monoclinic Ga4AlAs5 (#8), -1% axial strain in the [010] direction by DFT-PBE → theoretical electronic band gap 0.4 eV [measured: Al0.2Ga0.8As (alloy, F-43m): band gap = 1.76 eV (film, low temperature, -400 mV bias, photocurrent onset)]
cubic Rb2TaNbO6 (#225) by GW (G₀W₀@PBE) → theoretical electronic band gap 2.6 eV
monoclinic GeSi2O6 (#5), under +3% shear between [100] and [010] by DFT-PBE → theoretical electronic band gap 4.6 eV
trigonal Ga2AlN3 (#156), +3% axial strain in the [11-20] direction by B3LYP → theoretical electronic band gap 4.1 eV [measured: Ga2AlN3 (alloy, P63mc): band gap = 4.09 eV (film, photoluminescence peak)]
rhombohedral MgNiO2 (#166) by HSE03 → theoretical electronic band gap 4.6 eV
trigonal GaAlN2 (#156), ordered P3m1 structure with 33% unlike-atom pairs by HSE06@PBE → theoretical electronic band gap 4.1 eV
BaC2 (C2/c) by DFT-PBE → theoretical electronic band gap 2.1 eV
alpha-PbO2-type SnO2 (Pbcn) by r2SCAN0 → theoretical electronic band gap 3.7 eV [measured: SnO2 (Pbcn): band gap = 3.74 eV (film, optical transmission)]